crystal & symmetry & case & experiment & theory & remark & result \\
\hline
(Zn, Si)-codoped w-AlN with Zn on 12.5% and Si on 12.5% of cation sites & - & stress-free, one quasi-random Al36Zn6Si6N48 cell & - & hybrid DFT (HSE06) & not checked against measurements & lattice constant a 3.103 Å; lattice constant c 4.991 Å \\
L10 ZnPt & - & - & a = 2.864, c = 3.51 Å (diffraction) & DFT (PBEsol) & - & a 2.835 Å; lattice parameter c 3.473 Å \\
layered hexagonal (held flat) GaN with Sc on 16.7% of the cation sites, with the dopants filling adjacent basal planes in turn & - & stress-free, Ga40Sc8N48 cell & - & DFT (PBEsol) & - & lattice constant a 3.396 Å; lattice constant c 4.562 Å \\
cation-deficient wurtzite ZnO with 6.25% of cation sites vacant to compensate Al on 12.5% of cation sites & - & stress-free, one quasi-random Zn39Al6O48 cell & - & DFT (r2SCAN) & not checked against measurements & lattice constant a 3.215 Å; lattice constant c 5.158 Å \\
layered hexagonal (held flat) Al0.75Sc0.25N with La on 8.33% of the cation sites & - & clamped to the wurtzite phase's (0001) plane at -1% biaxial strain, one quasi-random Al32Sc12La4N48 cell & - & DFT (PBEsol) & not checked against measurements & lattice constant a 3.264 Å; lattice constant c 4.655 Å \\
LaPtGe & I41md & - & a = 4.265 Å (tetragonal, non-centrosymmetric ordered alpha-ThSi2 type, 300 K, synchrotron powder XRD) & DFT (r2SCAN) & - & a 4.291 Å; lattice parameter c 15.037 Å \\
wurtzite AlN doped with 16.7% La on the cation sites & - & (0001) film at 0% biaxial strain, one quasi-random Al40La8N48 cell & - & DFT (LDA) & not checked against measurements & lattice constant a 3.224 Å; lattice constant c 5.147 Å \\
Sn4Cu4Y3 & Immm, orthorhombic & axes a < b < c & - & DFT (r2SCAN) & - & a 4.452 Å; b-axis length 6.929 Å; lattice parameter c 14.667 Å \\
TiO2 in the rutile structure with V on 1 of the Ti sites and N on 1 of the O sites in 8 formula units & - & lowest arrangement found, stress-free, space group Cm, the ideal rutile cell's axes a ≤ b & - & DFT (PBEsol) & not checked against measurements & a 4.604 Å; cell length b 4.604 Å; lattice parameter c 2.934 Å; volume per formula unit 31.10 Å^3; maximum lattice angle deviation from 90° 0.8 degrees \\
wurtzite AlN doped with 16.7% Gd on the cation sites & - & (0001) film at 0% biaxial strain, one quasi-random Al40Gd8N48 cell & - & DFT (LDA) & not checked against measurements & lattice constant a 3.208 Å; lattice constant c 5.061 Å \\
Zr5Te4 & I4/m, tetragonal & - & a = 10.766, c = 3.842 Å (293 K, diffraction) & DFT (r2SCAN) & - & a 10.861 Å; lattice parameter c 3.882 Å \\
SrTiO3 perovskite & - & (110) film clamped to the lattice of SrMoO3, space group P1, pseudocubic axes a ≤ b & - & r2SCAN+rVV10 & not checked against measurements; its symmetry isn't settled & a 3.910 Å; cell length b 3.913 Å; lattice parameter c 3.961 Å; volume per formula unit 60.58 Å^3; avg. ∠M–X–M (X = anion linking MX₆ octahedra) 171.7 degrees; maximum lattice angle deviation from 90° 1.5 degrees \\